DFT results

* TlI [Fm-3m], at the lattice parameters of TlAt: DFT (PBEsol) (remark: without LO-TO splitting) highest zone-center phonon 46 cm⁻¹; vs expt.: unstrained TlI (CsCl type, Pm-3m): zone-centre TO phonon = 52 cm⁻¹
* MoCd4 [Im-3m], at the lattice parameters of MoIn4: PBEsol+DMFT computed band gap 0.00 eV
* HfZr2TiO8 [I-42m], +2% biaxial strain in the (001) plane: r2SCAN meta-GGA computed smallest direct gap 3.911 eV
* open-framework Si (Si24), strained +1.12% in shear between [010] and [001]: HSE06 hybrid DFT (remark: without LO-TO splitting) highest zone-center phonon 545 cm⁻¹; vs expt.: unstrained Si (diamond cubic, Fd-3m): highest zone-centre phonon = 520 cm⁻¹ (single crystal, micro-Raman)
* Sr2SSe [P4/mmm]: HSE06 hybrid DFT computed band gap 3.26 eV
* CdPbS2 [P4/mmm]: r2SCAN meta-GGA lowest optical phonon at the zone centre (negative if imaginary) 26.22 cm⁻¹
* Al2AsPSe6Te2 [P1]: HLE16 (remark: doubtful) hole mass (harmonic mean over directions) 0.836 m_e
* GaVO4 [P2/c]: r2SCAN meta-GGA (remark: without LO-TO splitting) highest zone-center phonon 838 cm⁻¹